Calculated properties

When CuCrO2 in Cmcm (at 1.5 GPa) is calculated with HSE06, the calculated electronic band gap is 3.26 eV. Experimentally, CuCrO2 (R-3m) at ambient pressure has a band gap of 3.2 eV.

When Ca2CdO3 in P-3m1, no. 164 is calculated with DD-RSH-CAM, the calculated electronic band gap is 5.21 eV.

When BaZnBiF in P4/nmm is calculated with SCAN+rVV10, the calculated electronic band gap is 0.00 eV.

We ran MGGAC on HfTaMo2 in Fm-3m, no. 225 and found that its calculated electronic band gap is 0.00 eV.

We ran PBEsol on Sr2ZrTiO6 in C2/m, no. 12 (+1.6% biaxial strain in the (001) plane, other dimensions held) and found that its calculated electronic band gap is 2.56 eV.

When SrPt4Ag in F-43m, no. 216 is calculated with optB88-vdW, the calculated electronic band gap is 0.00 eV.

When MgSc2GeO6 in P-3m1, no. 164 is calculated with M05-2X, the calculated electronic band gap is 3.95 eV.

When epsilon-dititanium nitride in P4_2/mnm, no. 136 (+1.5% uniaxial strain along [110], other dimensions held) is calculated with HSE06, the calculated electronic band gap is 0.00 eV.

When Hg3Zn3Se5Te in P3m1, no. 156 is calculated with HSE06, the calculated electronic band gap is 0.60 eV.

We ran HSE06 on Ca3Sc4O9 in R3, no. 146 (on the lattice of Sr3Sc4O9) and found that its calculated electronic band gap is 5.54 eV.

We ran DD-r²SCANH on La2OS2 in Ibam, no. 72 and found that its calculated electronic band gap is 2.38 eV.

When HfSnSe4 in C2/m is calculated with r2SCAN, the calculated electronic band gap is 0.00 eV.

We ran HSE06 on WAlO4 in Cmmm, no. 65 (-4.5% uniaxial strain along [001], other dimensions held) and found that its calculated electronic band gap is 0.00 eV.

We ran PBEsol on Ga2AlN3 in P3m1, no. 156 and found that its calculated electronic band gap is 2.30 eV. When Ga2AlN3 (alloy, P63mc) is measured, the band gap is 4.09 eV (film, photoluminescence peak).

When Ga2Si2O7 in Fd-3m, no. 227 is calculated with HSE06, the calculated electronic band gap is 3.47 eV.

We ran HSE12 on VAgGa in P4/nmm, no. 129 and found that its calculated electronic band gap is 0.00 eV.